Simulation summary

We ran SevenNet-0 (machine-learned potential) on ordered Mg0.125Hg0.875O [P3m1] and found that its elastic stiffness constant C44 is 8.88 GPa, its isotropic Poisson ratio (VRH) is 0.431, its longitudinal acoustic velocity (polycrystalline average) is 3.274 km/s, its shear sound speed (polycrystalline) is 1.137 km/s and its Debye temperature (elastic) is 147.9 K. When Mn2SbBr [R3m] is calculated with r²SCAN+rVV10 (remark: doubtful: it includes the strain energy of another functional's geometry), the formation energy from the elements is -0.21 eV atom⁻¹. We ran PBEsol on LiBiO3 (lithium bismuthate) [R-3c] ((0001) biaxial strain, ε = -1%) and found that its volume is 11.9 A^3/atom. We ran PBEsol on rock-salt LiCl [Fm-3m] and found that its volume is 16.2 A^3/atom. In the lab, LiCl (Fm-3m) shows a volume of 17.00 Å³/atom (diffraction). We ran PW91 on WHf4Si5 [R-3m] (pressure: 3 GPa) and found that its electronic density of states near the Fermi level (within about 0.2 eV) is 0.288 states/eV per atom. When ordered Ge0.5Si2.5N4 [Pm] ((001) biaxial strain, ε = -3%) is calculated with PW91, the computed lowest direct bandgap is 4.322 eV. We ran rigid-ion Morse (force field) on NdFeO3 (neodymium orthoferrite) [Pm-3m] (remark: not the ground state) and found that its volume is 12.1 A^3/atom. Experimentally, NdFeO3 (Pnma) has a volume of 11.82 Å³/atom (293 K, diffraction). When a freestanding sheet of ordered GeS0.5Se0.5 is calculated with PBE0@PBE, the computed E_gap is 1.96 eV. When PtMoSe4 [P-6m2] is calculated with PBE+D3(BJ), the formation energy from the elements is -0.26 eV atom⁻¹. When B2O3 (boron trioxide) [R-3c] (+3% biaxial strain parallel to (0001), zero out-of-plane strain) is calculated with r2SCAN, the CBM effective mass is 0.62 m₀. We ran optB88-vdW on WC-type tantalum arsenide (+3% biaxial strain parallel to (0001), zero out-of-plane strain) (remark: without LO-TO splitting) and found that its highest optical phonon frequency at Γ is 224 cm-1. Measurements on TaAs (I41md) find a highest zone-centre phonon of 261 cm⁻¹ (at room temperature, by polarised Raman scattering, on a single crystal). When Pb2SnZnO4 [I4mm] is calculated with r2SCAN, the computed E_gap is 1.45 eV.